First-principles data

Calculations on Rb2NaTlI4 [P2/m, no. 10] with hybrid DFT (HSE06) yield a density of 4.133 g/cm³, a mean distance to the nearest neighbour of 3.479 Å, a lattice constant a of 8.740 Å, a lattice constant b of 5.034 Å, a lattice constant c of 8.761 Å and a β of the conventional cell of 109.2 °.
With DFT (LDA), we obtain for L12-ordered Fe3Pt a density of states within about 0.2 eV of the Fermi level of 1.492 states/eV per atom, a mean Fermi velocity of 3.689 10⁵ m/s, a largest spin moment on one atom of 0.000 μB and a spin polarisation near the Fermi level of -34.45 %. As measured, Fe3Pt (Pm-3m) has an ordered moment of 2.7 μB (for Fe).
With DD-RSH-CAM, we obtain for ordered SrS0.5Te0.5 [P4/mmm, no. 123] a theoretical smallest direct gap of 3.194 eV.
Calculations on AgCuCdSiSe4 [I-4, no. 82] (uniaxial ε_[110] = +3.6%, ε⊥ = 0) with hybrid DFT (HSE06) yield a theoretical smallest direct gap of 1.205 eV, an energy relative to the unstrained cell of 8.693 meV/atom and a uniaxial stress, positive in tension of 3.094 GPa.